Q: What does HSE06 give for HfTe (P-6m2)?
A: The theoretical band gap E<sub>g</sub> is 0.00 eV.

Task: estimate the HSE06 result for Al4(PO4)3(OH)3 (C2/c).
Answer: theoretical band gap E<sub>g</sub> 7.76 eV

Task: estimate the HSE06 result for PuBiNa<sub>2</sub>O<sub>6</sub> (R3).
Answer: theoretical band gap E<sub>g</sub> 1.77 eV

Task: estimate the HSE06 result for GaInCa<sub>2</sub>F<sub>8</sub> (P2/m).
Answer: theoretical band gap E<sub>g</sub> 3.39 eV

Q: What does HSE06 give for C7H6ClN3 (P21/c)?
A: The theoretical band gap E<sub>g</sub> is 3.83 eV.

Q: What does r²SCAN give for Au<sub>3</sub>LaCa<sub>2</sub> (P4/mmm)?
A: The theoretical band gap E<sub>g</sub> is 0.00 eV.

Task: estimate the HSE06 result for tetragonal perovskite VZnBi<sub>2</sub>O<sub>6</sub>.
Answer: theoretical band gap E<sub>g</sub> 2.40 eV

Task: estimate the HSE06 result for Mg<sub>3</sub>SeS<sub>2</sub> (Cc).
Answer: theoretical band gap E<sub>g</sub> 4.08 eV

Task: estimate the r²SCAN result for In<sub>3</sub>ZnNb<sub>12</sub> (Pmmm).
Answer: theoretical band gap E<sub>g</sub> 0.00 eV

Q: What does HSE06 give for α-AlLi<sub>5</sub>O<sub>4</sub>?
A: The theoretical band gap E<sub>g</sub> is 6.63 eV.

Q: What does r²SCAN give for InAu<sub>2</sub>Ca<sub>8</sub> (C2/m)?
A: The theoretical band gap E<sub>g</sub> is 0.00 eV.

Q: What does r²SCAN give for LaMgCu17 (R3m)?
A: The theoretical band gap E<sub>g</sub> is 0.00 eV.

Q: What does HSE06 give for CuAg<sub>3</sub>Na<sub>3</sub>F<sub>8</sub> (C2/m)?
A: The theoretical band gap E<sub>g</sub> is 3.50 eV.

Q: What does r²SCAN give for tetragonal CuMgO2 (I4_1/amd)?
A: The theoretical band gap E<sub>g</sub> is 1.37 eV.

Task: estimate the HSE06 result for CuYCaSe<sub>3</sub> (P2<sub>1</sub>/m).
Answer: theoretical band gap E<sub>g</sub> 1.44 eV

Q: What does r²SCAN give for Np<sub>2</sub>PbRb<sub>3</sub>O<sub>9</sub> (P-3m1)?
A: The theoretical band gap E<sub>g</sub> is 0.55 eV.

Task: estimate the HSE06 result for Ca2SnTe3 (Immm).
Answer: theoretical band gap E<sub>g</sub> 1.55 eV

Q: What does HSE06 give for C6H14Cl2N8Sn (P21/c)?
A: The theoretical band gap E<sub>g</sub> is 5.82 eV.

Task: estimate the HSE06 result for Fe<sub>2</sub>CuBa<sub>3</sub>O<sub>9</sub> (P-3m1).
Answer: theoretical band gap E<sub>g</sub> 0.00 eV

Q: What does HSE06 give for Cs<sub>3</sub>KTe<sub>2</sub>O<sub>6</sub> (P-3m1)?
A: The theoretical band gap E<sub>g</sub> is 4.64 eV.

Q: What does r2SCAN+rVV10 give for PaTl<sub>2</sub>CsI<sub>8</sub> (P2/m)?
A: The theoretical band gap E<sub>g</sub> is 0.88 eV.

Q: What does r2SCAN+U give for MnAgLiCl<sub>4</sub> (Imma)?
A: The theoretical band gap E<sub>g</sub> is 3.49 eV.

Task: estimate the HSE06 result for hollandite TiO2 (I4/m).
Answer: theoretical band gap E<sub>g</sub> 4.21 eV
Experiment gives TiO2 (TiO2(B)) a band gap of 3.0 eV (n-type).

Q: What does r2SCAN+U give for Mn<sub>5</sub>Zn<sub>4</sub>Te<sub>3</sub>O<sub>18</sub> (C2/c)?
A: The theoretical band gap E<sub>g</sub> is 1.02 eV.

Q: What does r²SCAN give for Hf<sub>3</sub>Ge (I-4)?
A: The theoretical band gap E<sub>g</sub> is 0.00 eV.
Experiment gives Hf3Ge (P42/n) a band gap of 0 eV (metallic, no gap).

Q: What does HSE06 give for MoCrCsF<sub>6</sub> (C2/c)?
A: The theoretical band gap E<sub>g</sub> is 3.92 eV.

Task: estimate the HSE06 result for NiTiBaP<sub>2</sub> (I-4m2).
Answer: theoretical band gap E<sub>g</sub> 0.34 eV

Task: estimate the HSE06 result for Ni3Rh3Se8 (R-3m).
Answer: theoretical band gap E<sub>g</sub> 0.00 eV

Q: What does HSE06 give for NpMg<sub>2</sub>Rb<sub>3</sub>S<sub>6</sub> (C2/m)?
A: The theoretical band gap E<sub>g</sub> is 1.93 eV.

Q: What does r²SCAN give for Al<sub>2</sub>Pd<sub>9</sub>Sb (P4/mmm)?
A: The theoretical band gap E<sub>g</sub> is 0.00 eV.

Task: estimate the HSE06 result for (VO)<sub>2</sub>F<sub>4</sub>·3H<sub>2</sub>O (C2/c).
Answer: theoretical band gap E<sub>g</sub> 4.54 eV

Task: estimate the HSE06 result for NiP<sub>4</sub>O<sub>11</sub> (P2<sub>1</sub>/c).
Answer: theoretical band gap E<sub>g</sub> 6.16 eV